DFT results

copper chromium diselenide (CuCrSe2) (#160), under 10 GPa | HSE (remark: without LO-TO splitting) | highest optical phonon frequency at Γ: 338 cm⁻¹
GaAl3As4 (I-42m) | PET-OMAD-S (machine-learned potential) | average volume per atom: 22.9 Å³/atom
LuNiSiN (#129) | HSE (remark: doubtful: it includes the strain energy of another functional's geometry) | enthalpy of formation: -1.13 eV atom⁻¹
Ag2CdVTe4 (#121), -1% strain applied along the [001] axis | r²SCAN (remark: without LO-TO splitting) | highest optical phonon frequency at Γ: 262 cm⁻¹
D022 niobium trialuminide | rev-vdW-DF2 | density of electronic states g(E) within roughly 0.4 eV on either side of the Fermi level: 0.179 states/eV per atom
tetragonal tungstic oxide (#130), +3% strain applied along the [110] axis | AM05 | energy difference ΔE with respect to the unstrained lattice: 6.871 meV per atom | tension-positive uniaxial stress: 7.426 GPa
NaAgS (P4/nmm) | r²SCAN0 | calculated smallest direct gap: 2.272 eV
3R-molybdenum(IV) selenide (#160), -1.6% strain applied along the [0001] axis | r²SCAN+D3(BJ) | lowest zone-center optical phonon frequency (negative if imaginary): 171.8 cm⁻¹ | average κL at 300 K: 33.27 W/mK | basal-plane (⊥ c) lattice thermal conductivity at T = 300 K: 47.44 W/mK | lattice thermal conductivity parallel to c (300 K): 4.934 W/mK | average κL at 300 K (isotopically pure): 36.48 W/mK; vs experiment: unstrained MoSe2 (P63/mmc): thermal conductivity 35 W/(m K) (in the basal plane, 295 K, time-domain thermoreflectance), thermal conductivity 30 W/(m K) (in the basal plane, 295 K, frequency-domain magneto-optical Kerr effect), thermal conductivity 2.5 W/(m K) (along c, 295 K, time-domain thermoreflectance)